Computed values

When RhSi (P213) is measured, the plasma energy is 1.39 eV (Drude fit to the optical conductivity from reflectivity). Calculations on MnP-type rhodium monosilicide with r²SCAN, from the Fermi surface yield an average Drude plasma frequency of 2.51 eV.

Calculations on Na$_{3}$Sn$_{4}$S$_{8}$ (C2/m) with r²SCAN+rVV10, from the Fermi surface yield an average Drude plasma frequency of 2.55 eV.

Calculations on Ti$_{3}$O (P-31c) with r²SCAN, from the Fermi surface yield an average Drude plasma frequency of 1.51 eV.

With r²SCAN, from the Fermi surface, we obtain for HfCo3Al2 (P-3m1) an average Drude plasma frequency of 3.06 eV.

With r²SCAN+rVV10, from the Fermi surface, we obtain for GeSiTe3 (P-31m) an average Drude plasma frequency of 2.73 eV.

With r²SCAN+rVV10, from the Fermi surface, we obtain for Cs$_{2}$MgInBr$_{6}$ (Fm-3m) an average Drude plasma frequency of 1.78 eV.

Calculations on ScMgSn (I4/mmm) with r²SCAN, from the Fermi surface yield an average Drude plasma frequency of 2.88 eV.

With r²SCAN, from the Fermi surface, we obtain for Ni$_{3}$RhGa$_{4}$ (P4/mmm) an average Drude plasma frequency of 5.46 eV.

Calculations on D024 TiPd$_{3}$ (P6$_{3}$/mmc) with r²SCAN, from the Fermi surface yield an average Drude plasma frequency of 2.39 eV.

Calculations on Ti$_{2}$ZnN (Cmcm) with r²SCAN, from the Fermi surface yield an average Drude plasma frequency of 2.97 eV.

Calculations on InSn$_{2}$S$_{4}$ (R-3m) with r²SCAN+rVV10, from the Fermi surface yield an average Drude plasma frequency of 2.85 eV.

With r²SCAN, from the Fermi surface, we obtain for Y2Ir2In (P4/mbm) an average Drude plasma frequency of 3.55 eV.

With r²SCAN, from the Fermi surface, we obtain for W5Al (Cmmm) an average Drude plasma frequency of 3.95 eV.

Calculations on L13 Pt$_{3}$Cu with r²SCAN, from the Fermi surface yield an average Drude plasma frequency of 7.41 eV.

Calculations on W2C (Pbcn) with r²SCAN, from the Fermi surface yield an average Drude plasma frequency of 4.97 eV.

Calculations on PuNi3-type YIr$_{3}$ with r²SCAN, from the Fermi surface yield an average Drude plasma frequency of 3.09 eV.

Calculations on Mg$_{2}$PtSi (P6$_{3}$/mmc) with r²SCAN, from the Fermi surface yield an average Drude plasma frequency of 4.67 eV.

With r²SCAN+rVV10, from the Fermi surface, we obtain for TlPb$_{3}$Se$_{4}$ (Cmmm) an average Drude plasma frequency of 2.98 eV.

With r²SCAN, from the Fermi surface, we obtain for MoTcB (Cmcm) an average Drude plasma frequency of 6.29 eV.

Calculations on BiIn$_{2}$S$_{4}$ (Imma) with r²SCAN+rVV10, from the Fermi surface yield an average Drude plasma frequency of 3.17 eV.

Calculations on B2 nickel monoaluminide (Pm-3m) with r²SCAN, from the Fermi surface yield an average Drude plasma frequency of 7.34 eV.

Calculations on SrCa$_{2}$Zn$_{2}$ (Cmmm) with r²SCAN, from the Fermi surface yield an average Drude plasma frequency of 4.25 eV.

When TiN (Fm-3m) is measured, the plasma energy is 7 eV. With r²SCAN, from the Fermi surface, we obtain for rock-salt TiN (Fm-3m) an average Drude plasma frequency of 7.86 eV.

Calculations on Sb3Te2S2 (C2/m) with r²SCAN+rVV10, from the Fermi surface yield an average Drude plasma frequency of 3.84 eV.

Calculations on CaLa$_{4}$N$_{4}$ (I4/m) with r²SCAN, from the Fermi surface yield an average Drude plasma frequency of 2.53 eV.

With r²SCAN, from the Fermi surface, we obtain for SrCu$_{5}$P$_{3}$ (Cmcm) an average Drude plasma frequency of 3.43 eV.

Calculations on Au$_{2}$InGa$_{2}$ (P-3m1) with r²SCAN+rVV10, from the Fermi surface yield an average Drude plasma frequency of 7.86 eV.

With r²SCAN, from the Fermi surface, we obtain for HfTa3C2 (P-3m1) an average Drude plasma frequency of 3.02 eV.

With r²SCAN+rVV10, from the Fermi surface, we obtain for LiAu2Ga2 (P-3m1) an average Drude plasma frequency of 6.19 eV.

With r²SCAN, from the Fermi surface, we obtain for Nb$_{12}$RhSn$_{3}$ (Pmmm) an average Drude plasma frequency of 2.21 eV.

Calculations on Nb$_{4}$H$_{3}$Se$_{2}$S$_{6}$ (P-6m2) with r²SCAN+rVV10, from the Fermi surface yield an average Drude plasma frequency of 0.85 eV.

With r²SCAN, from the Fermi surface, we obtain for RuB2 (Pmmn) an average Drude plasma frequency of 3.65 eV.